DFT results

Calculations on In2Al2PAs3 (space group R3m) (on the lattice of In2Al2PSb3) with HISS yield a computed smallest direct gap of 0.535 eV. Calculations on SrZnS2O8 (space group P-3m1) with DFT-r2SCAN yield a computed smallest direct gap of 5.713 eV. Calculations on rock-salt PbSe (space group Fm-3m) (-0.5% biaxial strain in the (110) plane) with DD-r²SCANH+SOC (remark: doubtful: the gap is so narrow that the bands may be crossed or inverted) yield a computed smallest direct gap of 0.128 eV. Measurements on unstrained PbSe (rocksalt, Fm-3m) find a smallest direct gap of 0.29 eV (300 K). With DFT-HSE06, we obtain for rhombohedral lithium calcium arsenide Li4CaAs2 (space group R-3m, #166) a computed smallest direct gap of 2.557 eV. Calculations on rhombohedral MoLi3O3F3 (space group R3, #146) (pressurized to 6 GPa) with DD-r²SCANH yield a computed smallest direct gap of 7.618 eV. Calculations on monoclinic SiCl4 (tetrachlorosilane) (space group C2/c, #15) (pressurized to 3 GPa) with B3PW91 yield a computed smallest direct gap of 7.593 eV. With HISS, we obtain for monoclinic Al2Ga3N4P (space group Cm, #8) ((010) in-plane biaxial strain of +1%) a computed smallest direct gap of 1.894 eV, an energy relative to the unstrained cell of 3.016 meV/atom and a mean in-plane stress, positive in tension of 3.928 GPa. Calculations on monoclinic lithium vanadium fluoride LiVF6 (space group C2/m, #12) with optB88-vdW yield a computed smallest direct gap of 3.047 eV. With DFT-HSE06, we obtain for LaLuO3 (space group P-6m2) a computed smallest direct gap of 3.543 eV and a hole mass (harmonic mean over directions) of 1.628 m_e. As measured, LaLuO3 (Pnma) has an optical gap of 5.6 eV (at an unstated temperature, on a single crystal). With DFT (LDA), we obtain for orthorhombic Au4Rb4Se2TeS (space group Imm2, #44) (pressurized to 4 GPa) a computed smallest direct gap of 1.958 eV. Calculations on trigonal lanthanum lutetium oxide La3LuO6 (space group P3m1, #156) (+3.6% strain along [0001], no Poisson relaxation) with DSH+SOC yield a computed smallest direct gap of 6.612 eV. With DFT-HSE06, we obtain for orthorhombic SnSrSeTe (space group Pmm2, #25) a computed smallest direct gap of 0.924 eV.